Task: estimate the DFT-r2SCAN result for trigonal NbTa4CN4 (space group P3m1, #156).
Answer: lattice constant a 2.960 Å, lattice parameter c 14.38 Å, mass density 13.46 g/cm^3 and avg. NN distance r_NN 2.218 Å

Task: estimate the r2SCAN+D3(BJ) result for GeSbSe3 (space group R-3) (+0.5% uniaxial strain along [1-100]).
Answer: lattice constant a 6.793 Å, lattice parameter c 20.23 Å, mass density 5.335 g/cm^3, avg. NN distance r_NN 2.478 Å, shortest Ge–neighbor distance in the first coordination shell 2.372 Å and maximum first-shell bond length around germanium 2.375 Å

Task: estimate the DFT-HSE06 result for BiGaO3 (space group Pmc21).
Answer: lattice constant a 3.621 Å, unit-cell edge length b 5.869 Å, lattice parameter c 6.081 Å, mass density 8.395 g/cm^3 and avg. NN distance r_NN 1.945 Å

Q: What does DFT-r2SCAN give for SrAg2Ga (space group R-3m)?
A: The lattice constant a is 4.588 Å, the lattice parameter c is 16.06 Å, the mass density is 6.347 g/cm^3, the avg. NN distance r_NN is 2.827 Å, the shortest Ga–neighbor distance in the first coordination shell is 2.701 Å and the maximum first-shell bond length around gallium is 2.701 Å.

Q: What does DFT-r2SCAN give for HgBe4S5 (space group I-4m2) (-3% uniaxial strain along [110])?
A: The lattice constant a is 3.498 Å, the lattice parameter c is 26.43 Å, the mass density is 4.080 g/cm^3, the avg. NN distance r_NN is 2.154 Å, the shortest Be–neighbor distance in the first coordination shell is 2.099 Å and the maximum first-shell bond length around beryllium is 2.128 Å.

Q: What does DFT-PBEsol give for orthorhombic ZrSc2N (space group Immm, #71)?
A: The lattice constant a is 3.226 Å, the unit-cell edge length b is 4.450 Å, the lattice parameter c is 9.882 Å, the mass density is 4.569 g/cm^3 and the avg. NN distance r_NN is 2.214 Å.

Task: estimate the DFT-r2SCAN result for tetragonal Hg4SSeTe2 (space group I-42m, #121) (uniaxially strained by -2.4% along [110]).
Answer: lattice constant a 6.252 Å, lattice parameter c 12.81 Å, mass density 7.756 g/cm^3, avg. NN distance r_NN 2.662 Å, shortest Hg–neighbor distance in the first coordination shell 2.592 Å and maximum first-shell bond length around mercury 2.813 Å

Measurements on Mo2HfO8 (C2/c) find a = 11.414, b = 7.91, c = 7.439 Å (powder X-ray diffraction, on the paper's own axes).
Task: estimate the DFT-r2SCAN result for monoclinic Mo2HfO8 (space group C2/c, #15) ((001) in-plane biaxial strain of +1%).
Answer: lattice constant a 11.57 Å, lattice parameter c 7.447 Å, mass density 5.755 g/cm^3, avg. NN distance r_NN 1.828 Å, shortest Hf–neighbor distance in the first coordination shell 2.128 Å and maximum first-shell bond length around hafnium 2.321 Å

Experimentally, BaO (Fm-3m) has a = 5.53 Å (rock salt) and a density of 5.992 g/cm³.
Task: estimate the DFT-HSE06 result for rock-salt BaO (space group Fm-3m).
Answer: lattice constant a 5.531 Å, mass density 6.018 g/cm^3, avg. NN distance r_NN 2.766 Å and average bond length from Ba to its 6 closest atoms 2.766 Å

In the lab, Ta2N (P-31m) shows a = 5.285, c = 4.919 Å. In the lab, Ta2N (hexagonal) shows a density of 15.81 g/cm³.
Task: estimate the DFT-PBEsol result for trigonal Ta2N (space group P-31m, #162).
Answer: lattice constant a 5.263 Å, lattice parameter c 4.913 Å, mass density 15.89 g/cm^3 and avg. NN distance r_NN 2.137 Å

Experimentally, unstrained WY6O12 (Fm-3m) has a density of 6000 kg/m³, or 6 g/cm³. Experimentally, unstrained WY6O12 (R-3) has a = 9.755, c = 9.313 Å (powder X-ray diffraction).
Task: estimate the DFT-HSE06 result for rhombohedral WY6O12 (space group R-3, #148) (uniaxially strained by +2.4% along [0001]).
Answer: lattice constant a 9.683 Å, lattice parameter c 9.533 Å, mass density 5.851 g/cm^3, avg. NN distance r_NN 2.087 Å, shortest W–neighbor distance in the first coordination shell 1.930 Å and maximum first-shell bond length around tungsten 1.930 Å

Task: estimate the r2SCAN+D3(BJ) result for trigonal PtSn2S4Se2 (space group P3m1, #156).
Answer: lattice constant a 3.675 Å, lattice parameter c 17.32 Å, mass density 5.888 g/cm^3 and avg. NN distance r_NN 2.544 Å

Q: What does DFT-r2SCAN give for trigonal Zn7MgO8 (space group P3m1, #156) ((0001) in-plane biaxial strain of -1.5%)?
A: The lattice constant a is 6.380 Å, the lattice parameter c is 5.278 Å, the mass density is 5.443 g/cm^3, the avg. NN distance r_NN is 1.958 Å, the shortest O–neighbor distance in the first coordination shell is 1.948 Å and the maximum first-shell bond length around oxygen is 1.973 Å.

Task: estimate the DFT-HSE06 result for orthorhombic ZnCsI3 (space group Cmc21, #36).
Answer: lattice constant a 8.494 Å, unit-cell edge length b 16.53 Å, lattice parameter c 7.034 Å, mass density 3.895 g/cm^3, avg. NN distance r_NN 2.877 Å and average bond length from Cs to its 11 closest atoms 4.372 Å

Task: estimate the DFT-r2SCAN result for monoclinic Mg5CaSe6 (space group C2/m, #12).
Answer: lattice constant a 6.804 Å, unit-cell edge length b 11.79 Å, lattice parameter c 6.800 Å, mass density 4.103 g/cm^3, avg. NN distance r_NN 2.712 Å and angle β between the conventional lattice vectors a and c 109.5 deg

Q: What does DFT-r2SCAN give for hexagonal Ga3AuPt2Mg3 (space group P-62m, #189) (remark: doubtful: the k-mesh, or the interpolation on it, may be too coarse)?
A: The lattice constant a is 6.900 Å and the lattice parameter c is 3.779 Å.

Experimentally, InSe (P-6m2) at ambient pressure has a = 4.005, c = 16.64 Å (X-ray diffraction). Experimentally, InSe (rhombohedral, R3m) at ambient pressure has a density of 5.53 g/cm³.
Q: What does r2SCAN+D3(BJ) give for ε-InSe (space group P-6m2) (at 6 GPa)?
A: The lattice constant a is 3.878 Å, the lattice parameter c is 15.81 Å, the mass density is 6.251 g/cm^3, the avg. NN distance r_NN is 2.589 Å, the shortest In–neighbor distance in the first coordination shell is 2.587 Å and the maximum first-shell bond length around indium is 2.704 Å.

Q: What does DFT-r2SCAN give for rhombohedral BiCa2SbO6 (space group R-3, #148)?
A: The lattice constant a is 5.875 Å, the lattice parameter c is 14.13 Å, the mass density is 5.979 g/cm^3, the avg. NN distance r_NN is 2.096 Å and the average bond length from Ca to its 6 closest atoms is 2.430 Å.

Task: estimate the HSE06+D3 result for SiAsS (space group P-1) (-1.2% uniaxial strain along [100]).
Answer: lattice constant a 4.354 Å, unit-cell edge length b 5.843 Å, lattice parameter c 6.229 Å, mass density 3.148 g/cm^3, avg. NN distance r_NN 2.226 Å and shortest As–neighbor distance in the first coordination shell 2.387 Å

In experiments on SBr (Aea2), a = 13.49, b = 6.788, c = 5.245 Å (diffraction, on the paper's own axes).
Q: What does HSE06+D3 give for orthorhombic SBr (space group Aea2, #41)?
A: The lattice constant a is 13.86 Å, the unit-cell edge length b is 7.255 Å, the lattice parameter c is 5.320 Å, the mass density is 2.780 g/cm^3, the avg. NN distance r_NN is 2.078 Å and the shortest Br–neighbor distance in the first coordination shell is 2.231 Å.

Q: What does DFT-r2SCAN give for trigonal LaCaNaF6 (space group P3, #143) ((0001) in-plane biaxial strain of -3%)?
A: The lattice constant a is 5.874 Å, the lattice parameter c is 3.855 Å, the mass density is 4.555 g/cm^3, the avg. NN distance r_NN is 2.275 Å, the shortest Na–neighbor distance in the first coordination shell is 2.242 Å and the maximum first-shell bond length around sodium is 2.282 Å.

In experiments on TiSi2 (Fddd), a = 4.8, b = 8.268, c = 8.552 Å (diffraction, on the paper's own axes) and the density is 4.07 g/cm³.
Task: estimate the DFT-PBEsol result for C54 TiSi2 (space group Fddd).
Answer: lattice constant a 4.762 Å, unit-cell edge length b 8.182 Å, lattice parameter c 8.496 Å, mass density 4.175 g/cm^3 and avg. NN distance r_NN 2.523 Å

Task: estimate the DFT-r2SCAN result for TiSiO4 (space group Cmmm) (at 20 GPa).
Answer: lattice constant a 6.077 Å, unit-cell edge length b 6.130 Å, lattice parameter c 2.745 Å, mass density 4.545 g/cm^3, avg. NN distance r_NN 1.780 Å and shortest Si–neighbor distance in the first coordination shell 1.745 Å

Task: estimate the DFT-r2SCAN result for tetragonal Ba2HFI2 (space group P-4m2, #115) (uniaxially strained by -0.8% along [110]).
Answer: lattice constant a 4.690 Å, lattice parameter c 7.949 Å, mass density 5.208 g/cm^3, avg. NN distance r_NN 2.994 Å, shortest F–neighbor distance in the first coordination shell 2.701 Å and maximum first-shell bond length around fluorine 2.701 Å

In the lab, Al2ZnSe4 (chalcopyrite type, I-4) shows a density of 4.37 g/cm³.
Q: What does DFT-HSE06 give for tetragonal Al2ZnSe4 (space group I-42m, #121)?
A: The lattice constant a is 5.452 Å, the lattice parameter c is 11.39 Å, the mass density is 4.270 g/cm^3, the avg. NN distance r_NN is 2.418 Å, the shortest Zn–neighbor distance in the first coordination shell is 2.470 Å and the maximum first-shell bond length around zinc is 2.470 Å.

Task: estimate the r2SCAN+D3(BJ) result for rhombohedral Se4O9 (space group R-3, #148) ((0001) in-plane biaxial strain of -1%).
Answer: lattice constant a 8.895 Å, lattice parameter c 14.07 Å, mass density 4.752 g/cm^3, avg. NN distance r_NN 1.730 Å, shortest Se–neighbor distance in the first coordination shell 1.669 Å and maximum first-shell bond length around selenium 1.852 Å

Task: estimate the r2SCAN+D3(BJ) result for trigonal Pt2ZrSSe5 (space group P3m1, #156) (uniaxially strained by +2.25% along [0001]).
Answer: lattice constant a 3.700 Å, lattice parameter c 16.91 Å, mass density 7.521 g/cm^3, avg. NN distance r_NN 2.546 Å, shortest S–neighbor distance in the first coordination shell 2.435 Å and maximum first-shell bond length around sulfur 2.435 Å

Q: What does DFT-HSE06 give for orthorhombic HgCdZn2S3Se (space group Amm2, #38)?
A: The lattice constant a is 4.019 Å, the unit-cell edge length b is 8.082 Å, the lattice parameter c is 11.57 Å, the mass density is 5.470 g/cm^3, the avg. NN distance r_NN is 2.429 Å and the shortest Hg–neighbor distance in the first coordination shell is 2.566 Å.

As measured, unstrained GaSb (F-43m) has a density of 5.61 g/cm³ (300 K).
Task: estimate the DFT-r2SCAN result for rhombohedral GaSb (space group R-3m, #166) (uniaxially strained by +1% along [0001]).
Answer: lattice constant a 4.336 Å, lattice parameter c 21.56 Å, mass density 5.434 g/cm^3, avg. NN distance r_NN 2.575 Å, shortest Ga–neighbor distance in the first coordination shell 2.479 Å and maximum first-shell bond length around gallium 2.671 Å

Q: What does DFT-r2SCAN give for Ge3C (space group R-3m)?
A: The lattice constant a is 3.641 Å, the lattice parameter c is 36.12 Å, the mass density is 5.524 g/cm^3, the avg. NN distance r_NN is 2.124 Å, the shortest C–neighbor distance in the first coordination shell is 1.991 Å and the maximum first-shell bond length around carbon is 2.184 Å.

Task: estimate the DFT-PBEsol result for orthorhombic Cu2SrO3 (space group Pmmn, #59).
Answer: lattice constant a 3.918 Å, unit-cell edge length b 11.40 Å, lattice parameter c 3.494 Å, mass density 5.589 g/cm^3, avg. NN distance r_NN 2.002 Å and average bond length from Sr to its 8 closest atoms 2.618 Å

Q: What does rVV10 give for monoclinic Pt2NbTaS6Se2 (space group Cm, #8) ((001) in-plane biaxial strain of -3%)?
A: The lattice constant a is 11.13 Å, the unit-cell edge length b is 6.856 Å, the lattice parameter c is 8.269 Å, the mass density is 7.178 g/cm^3, the avg. NN distance r_NN is 2.449 Å and the shortest Nb–neighbor distance in the first coordination shell is 2.384 Å.